DFT results

G0W0 from r2SCAN (with r2SCAN's spin-orbit coupling added) predicts that Ba2SiSe4 (P2_1/m, no. 11) has a computed min. direct gap (G0W0, incl. SOC) of 3.91 eV and a computed G0W0+SOC direct–fundamental gap difference of 0.00 eV.

DFT (r2SCAN) predicts that Zr2CdN (P63/mmc) has a cell volume per atom of 17.6 Å³/atom.

r2SCAN+U gives a neutral Va_Fe center in NdFeO3 (Pnma, no. 62) (remark: 4f moments left out) a total magnetic moment change ΔM upon vacancy formation of 2 μ_B.

DFT (r2SCAN) predicts that K2AgP (Cmcm, no. 63) has a hydrogenic donor binding energy of 74.7 meV, an effective Bohr radius of a hydrogenic donor of 9.4 angstrom and a total (electronic + ionic) dielectric constant ε_0 for screening of a point charge of 10.4.

DFT (r2SCAN) predicts that a B_i center in Ta6CN2 (P-31m, no. 162) has a B–host binding energy for a single guest atom of -0.08 eV, a volume occupied by a single inserted B atom of 6.3 Å^3 and a ΔM_tot of the cell on adding one B atom of 0.00 μ_B.

the study of a defect (r2SCAN+rVV10, against HSE06's band edges) predicts that a Sb_Te center in Hg2BeTe3 (Cmc2_1, no. 36) has a formation energy of the defect with the Fermi level at mid-gap, under growth conditions that favour it of 0.60 eV and a defect formation energy at mid-gap on the lowest-energy site under the most favorable growth conditions of 0.47 eV.

r2SCAN+rVV10 gives Rb3PS4 (021) (Pnma, no. 62) a surface energy per unit area of 0.37 J/m2.

r2SCAN+rVV10 predicts that GeSb2Te4 (R3m, no. 160) has a shear modulus of 22 GPa and a Young's modulus E of 54 GPa.

r2SCAN+rVV10 predicts that cubic ZnS has a cell volume per atom of 19.3 Å³/atom. Experiment gives it a volume of 19.09 Å³/atom (diffraction).

DFT (r2SCAN) gives MnCu4In (P63mc) a theoretical density of 8.55 g cm⁻³, an energy above the convex hull of competing phases of -11 meV per atom, an E_coh per atom of 3.60 eV/atom and a DOS(E_F) of 0.27 per eV per atom.

r2SCAN+rVV10 gives Ba2BiFeSe5 (Pnma, no. 62) a shear modulus of 18 GPa and a Young's modulus E of 46 GPa.

r2SCAN, against HSE06's band edges gives interstitial Mg in Sr3MoO6 (R-3) a trap depth of the deepest defect level, relative to the nearest band edge of 1.48 eV.

HSEsol predicts that CdIn2SnAs4 (I-42m, no. 121) has a cell volume per atom of 27.6 Å³/atom.

the study of adsorption in BEEF-vdW (on RPBE's structures) predicts that V3CP (130) (Cmcm, no. 63) has a BEEF-vdW error estimate for E_ads(H) of 0.07 eV.

DFT (r2SCAN) gives Ba4PtSn11O16 (Pm, no. 6) a theoretical density of 6.08 g cm⁻³, an energy above the convex hull of competing phases of 185 meV per atom and an E_coh per atom of 4.72 eV/atom.

DFT (r2SCAN) gives RhPd7 (R-3m) a theoretical density of 11.83 g cm⁻³, an energy above the convex hull of competing phases of 19 meV per atom, an E_coh per atom of 4.25 eV/atom and a DOS(E_F) of 1.24 per eV per atom.

DFT (r2SCAN) predicts that xenotime-type LuPO4 has a B_0 of 162 GPa. When LuPO4 (I41/amd) is measured, the bulk modulus is 169.3 GPa (Hill average of elastic constants measured by Brillouin scattering).

DFT (r2SCAN) gives the (110) surface of LaB6 (Pm-3m) a workfunction of 3.46 eV. In the lab, it shows a work function of 2.65 eV (single crystal, (110) face, 300 K, field-emission retarding potential).

DFT (r2SCAN) gives a neutral Va_O center in RbNb4O6 (P4/mmm, no. 123) a total magnetic moment change ΔM upon vacancy formation of 0.63 μ_B.

DFT (r2SCAN) predicts that LiMoN2 (R3m) (remark: the magnetic order is undecided) has a largest atom-resolved magnetic moment of 0.12 μ_B, a saturation magnetization of 0.09 T, an abs(P(E_F)) of 32 % and a magnetic energy difference ΔE = E_other − E_FM (lowest-energy other order) of 2 meV per magnetic atom.

r2SCAN+rVV10 predicts that LaPd2Al2 (P4/nmm, no. 129) has a theoretical density of 6.90 g cm⁻³, an energy above the convex hull of competing phases of 7 meV per atom, an E_coh per atom of 4.99 eV/atom and a DOS(E_F) of 0.71 per eV per atom.

DFT (r2SCAN) predicts that Be2SnGeP4 (110) (I-4, no. 82) has a surface energy per unit area of 1.04 J/m2.

DFT (r2SCAN) gives Li2CaAg (111) (Pnna, no. 52) a workfunction of 2.85 eV.

hybrid DFT (HSE06) gives CaAl2Se2S2 (Cccm, no. 66) a total magnetic moment per atom of 0.00 Bohr magnetons per atom.